Calculated properties

Ag$_3$Rh$_3$Ni$_6$Al$_4$ (space group Cm) by MACE-MPA-0 (machine-learned potential) => V/N 13.4 A^3/atom
ordered Sn$_{1.25}$Ge$_{0.75}$Pb (space group P3m1) by DFT (PBEsol) => V/N 33.4 A^3/atom
Ti$_2$NbCo$_6$Ni$_3$ (space group R3m), under biaxial strain of -0.5% in the (11$\bar{2}$0) plane by DFT (PBEsol) => V/N 11.2 A^3/atom
BaAuBi (space group P63/mmc) by DFT (LDA) => V/N 30.6 A^3/atom [observed: volume = 31.84 Å³/atom (diffraction)]
GaSbO$_4$ (gallium antimonate) (space group P2/c) by SCAN+rVV10 => V/N 10.5 A^3/atom
CBrN (space group I4mm) by PET-MAD-S 1.6+D3(BJ) (machine-learned potential) => V/N 26.0 A^3/atom
Na$_2$LaYSe$_4$ (space group P2/m) by DFT (r2SCAN) => V/N 27.0 A^3/atom
NiAs-type TiTe (space group P63/mmc) by optB88-vdW => V/N 21.5 A^3/atom [observed: volume = 20.34 Å³/atom (diffraction)]